Calculated properties

Calculations on TiRh2Si [Fmmm] with WC yield a density of states within about 0.4 eV of the Fermi level of 0.556 states/eV per atom.
Calculations on tetragonal TiPd2 [I4/mmm, No. 139] (-2% uniaxial strain along [001]) with r2SCAN yield a mean transverse strain of 0.747 %.
Calculations on monoclinic Bi3SbS4Te2 [Pm, No. 6] with r²SCAN+D3(BJ) (remark: doubtful) yield a static dielectric constant of 119.3.
With r2SCAN, we obtain for sinoite (disilicon dinitride oxide) a shear modulus (Hill average) of 102.3 GPa, a Young's modulus (Hill average) of 245.9 GPa, a Poisson's ratio (Hill average) of 0.202, a longitudinal speed of sound in a polycrystal of 9.884 km/s and a transverse speed of sound in a polycrystal of 6.043 km/s. In the lab, Si2N2O (Cmc21) shows a shear modulus of 92 GPa (ceramic, hot-pressed), a Young's modulus of 220 GPa (ceramic, hot-pressed) and a Poisson's ratio of 0.2 (polycrystal, 100% dense, ultrasonic pulse-echo overlap and resonance).
With MACE-MPA-0 (machine-learned potential), we obtain for trigonal Nb4W2Mo3 [P-3m1, No. 164] (remark: without LO-TO splitting) a highest zone-center phonon of 230 cm-1.
Calculations on Pt2CuGa [Fmmm] with PBEsol yield a density of states within about 0.4 eV of the Fermi level of 0.254 states/eV per atom.
Calculations on tetragonal TaPt [P4/mmm, No. 123] with rMS-RPBEl yield a volume of 15.9 Å³/atom.
With HSE06, we obtain for tetragonal manganese disilicide [I4/mcm, No. 140] a density of states within about 0.2 eV of the Fermi level of 0.303 states/eV per atom.
Calculations on trigonal In3AlP2Sb2 [P3m1, No. 156] with LDA (remark: doubtful: it includes the strain energy of another functional's geometry) yield a formation energy of -0.15 eV/atom.
With HSE06, we obtain for hexagonal Ti5Zr [P-62m, No. 189] (on the lattice of Ti5Ta) a computed band gap of 0.00 eV.
Calculations on orthorhombic La2Au3Ga [Pmm2, No. 25] with optB86b-vdW yield a density of states within about 0.2 eV of the Fermi level of 0.667 states/eV per atom.
With r2SCAN, we obtain for Zr6IrPd [I4/mmm] a resistivity from phonons at 300 K (in the basal plane) of 56.21 μΩ cm, a resistivity from phonons at 300 K (along c) of 61.85 μΩ cm, an electron-phonon coupling constant λ of 0.704 and an electrons' mean free path at 300 K of 2.931 nm.
With PET-OMAD-S (machine-learned potential), we obtain for rhombohedral In5Al2P4As3 [R3m, No. 160] a shear modulus (Hill average) of 29.95 GPa, a Young's modulus (Hill average) of 77.56 GPa, an elastic constant C11 of 109.1 GPa, an elastic constant C12 of 42.53 GPa, an elastic constant C13 of 35.71 GPa and an elastic constant C33 of 120.3 GPa.
With GFN1-xTB (tight binding), we obtain for hexagonal SnGe [P-6m2, No. 187] (-1% uniaxial strain along [0001]) an energy relative to the unstrained cell of 0.701 meV/atom and a uniaxial stress, positive in tension of -0.880 GPa.
Calculations on CrGaNbVO8 [Cm] with PBEsol+SOC yield a magnetic moment of 0.25 μB/atom.
With r2SCAN, we obtain for TiPtHg [P4/nmm] (+1.2% shear strain between [100] and [001]) a mean distance to the nearest neighbour of 2.738 Å, a shortest distance from Pt to its first shell of neighbours of 2.622 Å and a longest distance from Pt to its first shell of neighbours of 2.972 Å.